DFT results

Within DFT (PBEsol), FeNi (space group R3̄m) (-0.5% [0001] uniaxial strain) is found to have a lattice constant a of 2.475 angstrom, a unit-cell edge length c of 12.15 angstrom, a calculated density of 8.855 g/cm3, an average nearest-neighbor distance ⟨d_NN⟩ of 2.475 angstrom, a min. Fe–1NN distance of 2.475 angstrom and a d_max from Fe to its first coordination shell of 2.478 angstrom. Measurements on unstrained FeNi (tetrataenite, P4/mmm) find a density of 8.28 g/cm³.
TiCsSSe (space group Pmm2) was studied in DFT (r2SCAN), where its net magnetic moment μ equals 0.25 μ_B/atom.
TlKBr₂ (space group P3̄m1) was studied in PBE0@PBE, where its computed lowest direct band-gap energy E_dir equals 4.738 eV.
Within DFT-LDA, Ge₅C₃ (space group P4̄3m) is found to have a mean atomic volume of 13.7 Å^3/atom.
Na2BaSi4 (space group Ima2) was studied in DFT (PBE) (remark: without LO-TO splitting), where its highest Γ-point phonon frequency equals 480 cm^-1.
Hf2ZrTiSi4 (space group Pm) (+1.5% biaxial strain in the (001) plane) was studied in PET-MAD-S 1.6 (machine-learned potential), where its mean atomic volume equals 16.9 Å^3/atom.
Ti₂CaSr₂O₇ (space group I4mm) (-0.75% [001] uniaxial strain) was studied in DFT (PBE), where its mean transverse strain ε_trans equals 0.199 %.
Within DFT (PBE), SnNiZr₁₀Sb₄ (space group I422) is found to have a net magnetic moment μ of 0.00 μ_B/atom.
orthorhombic NaH₂N (+3% [001] uniaxial strain) was studied in PBEsol+D3(BJ), where its mean atomic volume equals 10.2 Å^3/atom. In experiments on unstrained NaH2N (Fddd), the volume is 11.79 Å³/atom (diffraction).
Within GFN1-xTB (tight binding), Ti4VN5 (space group R-3m) (+2.25% biaxial strain in the (11-20) plane, other dimensions held) is found to have an E_strained − E_unstrained of 13.62 meV per atom and an average in-plane stress (tensile positive) of 10.02 GPa.
Within HSE06@PBE, a two-dimensional structure of Sb₃InSe₂Te₄ (in-plane uniaxial ε = +1.5%, ⊥ shortest lattice translation, other dimensions kept constant) (remark: doubtful) is found to have an electron affinity (EA) of 4.31 eV.
W₂ZrHfS₈ (space group C2/m) was studied in PET-OMAD-S (machine-learned potential) (remark: without LO-TO splitting), where its highest Γ-point phonon frequency equals 359 cm^-1.
AgNaCl₂ (space group R3m) was studied in WC, where its m_e* equals 0.39 mₑ.
Within HSE06@PBE, Al₃Ga₃In₂N₈ (space group Pm) (-0.5% equibiaxial strain in (001)) is found to have a computed lowest direct band-gap energy E_dir of 2.251 eV.
CdZn3S4 (space group P3m1) was studied in Stillinger-Weber (force field), where its elastic stiffness coefficient c44 equals 25.83 GPa.
Ge₂ScSb₃Se₈ (space group C222) was studied in DFT (PBEsol), where its mean atomic volume equals 24.7 Å^3/atom.